DFT results

| formula | space group | system | theory | remark | computed bandgap energy [eV] | measured |
|---|---|---|---|---|---|---|
| rutile germanium dioxide | - | at a pressure of 6 GPa | LDA | - | 1.85 | GeO2 (rutile, P42/mnm) at ambient pressure: band gap = 4.68 eV |
| nickel niobate | P-1 | - | vdW-DF-C09 | - | 0.79 | NiNb2O6 (columbite-type orthorhombic, Pbcn): band gap = 2.2 eV |
| InGa2AlSe4 | P3m1 | +2% biaxial strain in the (0001) plane, other dimensions held | HSE06@PBE | - | 1.18 | - |
| TaN | I41md | - | PBEsol | - | 0.55 | TaN (ε, hexagonal, P-62m): band gap = 0 eV (a metal, no gap) |
| CaF2-type nickel disilicide | - | at a pressure of 4.5 GPa | r2SCAN | - | 0.00 | - |
| AuI2K5O2 | Pbam | at a pressure of 4 GPa | PBE+D3(BJ) | - | 2.55 | - |
| ilmenite-type magnesium metasilicate | - | -3% isotropic strain within the (0001) plane | HSE06 | - | 8.17 | unstrained MgSiO3 (enstatite, Pbca): band gap = 8.8 eV (300 K, normal-incidence specular reflectance) |
| CNTa4 | P312 | - | PBE | - | 0.00 | - |
| O5SbTa | Pm | - | GW (G0W0 from PBE) | - | 3.28 | - |
| AsSSe2Tl3 | Cm | under uniaxial strain of +0.8% in the [001] direction | PBE | - | 0.92 | - |
| hafnium platinum sulfide HfPtS4 | P2/m | -3.6% isotropic strain within the (100) plane | GW (G0W0 from PBE) | - | 1.27 | - |
| PdNiAu2Sn4 | P-3m1 | +1.2% biaxial strain in the (0001) plane | PBE | - | 0.00 | - |
| copper tin antimonide Cu12Sn3Sb | Pmm2 | +0.75% isotropic strain within the (001) plane | PBE | - | 0.00 | - |
| barium hafnium zirconium telluride Ba2HfZrTe6 | P-3m1 | - | PBE | - | 0.00 | - |
| BrCdHO | P63mc | in the HCdOCl lattice | HSE06@PBE | - | 2.73 | - |
| CNb2Se | Imm2 | - | PW91 | - | 0.00 | - |
| ordered W0.5Mo0.5Se2 | P-6m2 | - | GW (G0W0 from PBE) | doubtful | 1.12 | W0.5Mo0.5Se2 (monolayer, P63/mmc): optical gap = 1.65 eV (monolayer, 12 K, photoluminescence) |
| Ge2N2O | Cmc21 | -3.6% biaxial strain in the (100) plane | HSE06@PBE | - | 4.12 | - |
| strontium calcium zinc phosphide SrCa3Zn2P4 | Amm2 | - | PBE0@PBE | - | 1.88 | - |
| magnesium aluminum hafnium oxide MgAl2HfO6 | Imm2 | - | PBEsol | - | 3.93 | - |
| cesium lead bromide | Pm-3m | in the CsHgBr3 lattice | LAK | - | 1.73 | - |
| MoS2Se2V | P-6m2 | - | PBE+D3(BJ) | - | 0.00 | - |
| zinc blende ZnS | - | +2% biaxial strain in (001), no Poisson relaxation | PBE0@PBE | - | 4.03 | unstrained ZnS (β, F-43m): band gap = 3.6 eV (0 K) |
| InS | R3m | at 1.5 GPa | HSE06@PBE | - | 1.39 | InS (Pnnm) at ambient pressure: band gap = 1.9 eV (single crystal, 300 K, optical measurements) |